We ran SevenNet-0 (machine-learned potential) on LaAuSe2 in C2/m and found that its volume is 31.0 Å³/atom. We ran DFT-LDA on La3YO in Pm-3m (at 1.5 GPa) and found that its volume is 25.7 Å³/atom. We ran DFT (r2SCAN) on LiZnH3 in R-3c and found that its volume is 9.6 Å³/atom. When MgTiN2 in R-3m, rhombohedral (at 1.5 GPa) is calculated with hybrid DFT (HSE06), the volume is 9.6 Å³/atom. We ran hybrid DFT (HSE06) on V4GaGe in P4/mmm and found that its volume is 13.4 Å³/atom. When coesite (SiO2) (+1% isotropic strain within the (010) plane) is calculated with PET-OMat-S+D3(BJ) (machine-learned potential), the volume is 11.8 Å³/atom. Experimentally, unstrained SiO2 (C2/c) has a volume of 11.45 Å³/atom (diffraction). When CaScNi2Al4 in Amm2 is calculated with DFT (PBEsol), the volume is 16.6 Å³/atom. We ran DFT (r2SCAN) on BaSr2CaSe4 in Cmmm, orthorhombic (+1.5% isotropic strain within the (010) plane) and found that its volume is 31.8 Å³/atom. When LaGaOTe2 in Pca21 is calculated with SevenNet-l3i5 (machine-learned potential), the volume is 26.2 Å³/atom. When GaSb3Se4Te2 in R3m, rhombohedral (+1.6% isotropic strain within the (0001) plane) is calculated with BEEF-vdW, the volume is 30.1 Å³/atom. We ran BEEF-vdW on W2IrNi in Pmm2, orthorhombic (uniaxial [100] strain of -3%) and found that its volume is 14.3 Å³/atom. When Zr4PtCu in I422, tetragonal is calculated with PET-OMAD-S (machine-learned potential), the volume is 18.9 Å³/atom. We ran DFT (r2SCAN) on Nb2W2C3 in Imm2, orthorhombic and found that its volume is 11.9 Å³/atom. We ran vdW-DF-cx on V2Mo3 in R-3m, rhombohedral and found that its volume is 14.5 Å³/atom. When Ga3Al2N2As3 in I-4m2 is calculated with PET-MAD-S 1.6 (machine-learned potential), the volume is 17.3 Å³/atom. We ran HSE06+D3 on Ca2Al2Se5 in P-3m1, trigonal and found that its volume is 26.0 Å³/atom. When RhAl3S6 in R-3, rhombohedral (uniaxial [0001] strain of +0.8%) is calculated with r²SCAN+SOC, the volume is 17.6 Å³/atom. We ran MACE-MPA-0 (machine-learned potential) on Hf4Mo in R-3m, rhombohedral and found that its volume is 20.9 Å³/atom. When Ta2NbAsP2 in Amm2 (-3% uniaxial strain along [001]) is calculated with DFT-LDA, the volume is 15.5 Å³/atom. When Zr4Al3 in P6/mmm, hexagonal is calculated with hybrid DFT (HSE06), the volume is 19.6 Å³/atom. When CaCu2As2 in I4/mmm, tetragonal is calculated with DFT (r2SCAN), the volume is 17.8 Å³/atom. We ran DFT (PBEsol) on Ag2In3Sn in Fmm2, orthorhombic and found that its volume is 22.0 Å³/atom. We ran HSE12 on Ti2NbSi2 in P4/mbm, tetragonal and found that its volume is 15.1 Å³/atom. We ran DFT (PBEsol) on GaAl6N3P4 in R3m, rhombohedral and found that its volume is 15.9 Å³/atom. We ran DFT-LDA on Hf4RhAu in P4/mmm, tetragonal and found that its volume is 18.5 Å³/atom. We ran PET-OMAD-S+D3(BJ) (machine-learned potential) on Pb2CdI6 in P-31m, trigonal (-2.25% isotropic strain within the (0001) plane) and found that its volume is 35.4 Å³/atom. We ran hybrid DFT (HSE06) on PdWP2 in P6_3/mmc, hexagonal and found that its volume is 14.9 Å³/atom. We ran MACE-MPA-0 (machine-learned potential) on Sr2PtRh3 in R-3m, rhombohedral and found that its volume is 19.7 Å³/atom. When SnSe2 in P-4m2, tetragonal is calculated with PBEsol+D3(BJ), the volume is 27.4 Å³/atom. Measurements on SnSe2 (P-3m1) find a volume of 25.74 Å³/atom (diffraction). When NiFe2ZnN in P4/mmm, tetragonal is calculated with DFT (PBEsol), the volume is 10.3 Å³/atom. We ran DFT (PBEsol) on MgHg2S3 in Immm, orthorhombic and found that its volume is 19.6 Å³/atom. We ran DFT (r2SCAN) on LN-type ZnSnO3 (uniaxial [0001] strain of +1.5%) and found that its volume is 11.3 Å³/atom.